DFT results

## RhAl3 (P63/mmc), (0001) surface, 3.9 Å film
PET-MAD-S 1.6 (machine-learned potential) results
surface energy per unit area: 1.85 J/m²

## cubic Ba4Te3Se (Im-3m)
PET-OMAD-S (machine-learned potential) results
VRH shear modulus G: 17.13 GPa
Young's modulus (Voigt–Reuss–Hill average): 44.22 GPa
highest Gamma-point phonon wavenumber of the calculated cell: 106.6 cm^-1
ν_H: 0.291
longitudinal wave speed c_L in a polycrystal: 3.111 km s⁻¹
transverse sound velocity v_t of the polycrystalline aggregate: 1.690 km s⁻¹

## CaIr2SiGe (P4/nmm), (100) surface, 6.2 Å film
DFT (r2SCAN) results
nearest-neighbor distance averaged over all atoms: 2.526 angstrom
distance between the top and bottom atomic planes of the slab: 4.343 angstrom
minimum interatomic distance: 2.348 angstrom

## hexagonal TiPtGa (P63/mmc), (11-20) face, 6.5 Å thick film
DFT-PBEsol results
surface energy per unit area: 2.02 J/m²

## PdTl2BrCl5 (I4mm)
TASK results
calculated E_g: 1.51 eV

## trigonal Li3LaAs2 (P-3m1), (10-10) face, 14.9 Å thick film
r²SCAN+D3(BJ) results
ionization potential: 4.06 eV

## monoclinic Pb3SSeTe (C2/m)
hybrid DFT (HSE06) results
enthalpy of formation: -0.53 eV atom⁻¹

## SnGe3Te4 (R3m)
DFT (r2SCAN) results
lattice parameter a: 8.525 angstrom
c-axis length: 11.34 angstrom

## CoPd3Zr2Si4 (C222)
MS-B86bl results
density of states within about 0.4 eV of the Fermi energy: 0.428 states/eV per atom
spin polarisation near the Fermi level: 5.75 %
highest spin moment of any atom: 1.125 Bohr magnetons
E_mix (ref. Co2ZrSi2 and Pd2ZrSi2, both I4/mmm): 14.59 meV/atom

## tetragonal Hf4CuS8 (I-4m2), neutral S monovacancy (VS) (4-fold site), supercell of 26 atoms
DFT (r2SCAN) results
average outward breathing displacement of the defect's nearest neighbours: -1.889 angstrom
largest displacement magnitude among host-lattice atoms: 1.889 angstrom

## Hf2Zr3N4 (P-3m1)
hybrid DFT (HSE06) results
density of states within about 0.2 eV of the Fermi energy: 0.334 states/eV per atom

## Zr3O2, (10-11) film, ~12 Å thick, outermost Zr replaced by Sn
DFT-PBEsol results
work function: 3.71 eV

## tetragonal TiCrIr6 (P4/mmm), neutral Ti monovacancy (VTi), supercell of 32 atoms
r²SCAN+rVV10 results
density of states within about 0.4 eV of the Fermi energy: 0.832 states/eV per atom
spin polarisation near the Fermi level: 19.68 %
net μ_spin per cell: 3.247 Bohr magnetons
highest spin moment of any atom: 2.239 Bohr magnetons

## cubic ZrPtPd4 (F-43m)
TM results
density of states within about 0.4 eV of the Fermi energy: 0.653 states/eV per atom

## tetragonal TiCo2Sn (P4/mmm)
DFT (r2SCAN) results
net spin moment: 0.51 Bohr magnetons per atom
experiment: TiCo2Sn (L2_1 full Heusler, Fm-3m): saturation moment per atom 0.4875 μB

## ScGeTaO6 (P42nm), Ti substituting for Sc, 1 in 4
SCAN+rVV10 results
remark: doubtful: it includes the strain energy of another functional's geometry
substitutional energy: 1.49 eV

## monoclinic CuSO3 (C2/m), substitutional Se on the O site (SeO) (2-fold site), 1 out of 18
rVV10 results
calculated widest band gap in the vicinity of the Fermi level: 2.117 eV
calculated highest occupied to lowest unoccupied eigenvalue gap: 0.170 eV

## monoclinic W3VS7Se (Pm), neutral S monovacancy (v_S) (site 4 of 7), vs. pure elements, 24 atoms/cell
DFT (LDA) results
remark: doubtful: it includes the strain energy of another functional's geometry
formation energy: 3.62 eV

## RbCaCl3 (P4/mbm), (101) surface, 8.7 Å film
DFT-PBEsol results
calculated E_g^dir: 4.833 eV

## trigonal TiP2O6F2 (P-3m1), sheet, 2-layer slab
rVV10 results
effective mass of electrons: 0.99 m₀

## monoclinic Ga7As6Sb (Cm)
DFT (r2SCAN) results
calculated highest occupied to lowest unoccupied eigenvalue gap: 0.038 eV

## hexagonal KZnSb (P-6m2), (11-20) face, 6.7 Å thick film
DFT-PBEsol results
CBM depth below vacuum: 3.06 eV

## rhombohedral La8P3Se5 (R-3m), neutral P on the Se site (PSe) (site 3 of 3), supercell of 32 atoms
SCAN+rVV10 results
density of states within about 0.4 eV of the Fermi energy: 0.397 states/eV per atom

## monoclinic Sc2Al4As5Se (C2)
DFT-PBEsol results
average nearest-neighbor distance around Sc (CN = 6): 2.716 angstrom
average nearest-neighbor distance around Al (CN = 6): 2.648 angstrom